Within DFT-r2SCAN, Ba₂TlTaO₆ (barium thallium tantalum oxide) (Fm3̄m) is found to have an ω_max(Γ) of the simulation cell of 806.7 cm⁻¹.
Within DFT-PBEsol, the Ta-Co-Cu compound TaCo₂Cu (P4/mmm) (remark: without LO-TO splitting) is found to have an ω_max(Γ) of 268 cm⁻¹.
LuScV2O8 (I-4m2) was studied in MACE-MPA-0 (machine-learned potential), where its mean atomic volume equals 12.8 Å³/atom.
Within DFT-r2SCAN, the Hf-Ti-Cu compound HfTiCu (I4mm) (uniaxial strain ε = -1.5% along [100]) (remark: without LO-TO splitting) is found to have an ω_max(Γ) of 246 cm⁻¹.
Within DFT-PBEsol, ordered Al₀.₅In₀.₅P₀.₂₅As₀.₂₅Sb₀.₅ (Fmm2) (uniaxial strain ε = +1% along [100]) is found to have a strain energy per atom of 0.665 meV atom⁻¹ and a stress along the uniaxial loading direction (positive for tension) of 0.766 GPa.
SrCaRuH₆ (strontium calcium ruthenium hydride) (F4̄3m) was studied in TASK, where its CBM effective mass equals 0.70 m₀.
Within optB88-vdW, the W-Nb-Ir compound W₂NbIr (P4₂/mmc) (remark: doubtful: it includes the strain energy of another functional's geometry) is found to have a heat of formation of -0.15 eV per atom.
Within SevenNet-0 (machine-learned potential), the V-Pd-Au compound V₃PdAu (Fmm2) is found to have a mean atomic volume of 14.2 Å³/atom.
LiFeHf₂O₆ (lithium iron hafnium oxide) (R3) (cell parameters taken from LiFeTi₂O₆) was studied in MACE-MPA-0 (machine-learned potential), where its lowest optical phonon frequency at Γ (imaginary shown as negative) equals 121.4 cm⁻¹.
Within r2SCAN+rVV10, Sr₄PbTe₅ (strontium lead telluride) (I4/m) (remark: doubtful: it includes the strain energy of another functional's geometry) is found to have a heat of formation of -1.72 eV per atom.
Within TM, ordered Au₂Sn₀.₅Si₀.₅S₃ (Cm) (remark: doubtful: it relaxed to a cell whose proportions differ from the given one's by over 8%) is found to have a mean atomic volume of 22.9 Å³/atom.
rock salt niobium(IV) carbide was studied in DFT-r2SCAN, where its mean atomic volume equals 11.3 Å³/atom. Experiment gives it a volume of 11.16 Å³/atom (diffraction).
KVCl₆ (potassium vanadium chloride) (F4̄3m) was studied in EV93, where its signed birefringence (n_ε − n_ω) equals 0.000.
Ba3Li2Zn (P4/mmm) was studied in HISS+SOC, where its mean atomic volume equals 41.2 Å³/atom.
Within LDA (VWN), NaLuRuH6 (F-43m) is found to have a CBM effective mass of 0.61 m₀.
Within DFT-r2SCAN, BaSr₂NiS₂O₂ (P1) is found to have a mean atomic volume of 23.2 Å³/atom.